RbCu2TaSe4 (Ama2): calculated and measured properties

Volume
- calculated, r2SCAN+rVV10: 25.99 Å³/atom
- calculated, PBE: 28.14 Å³/atom
- calculated, r2SCAN: 27.03 Å³/atom
- experiment: 26.66 Å³/atom (diffraction)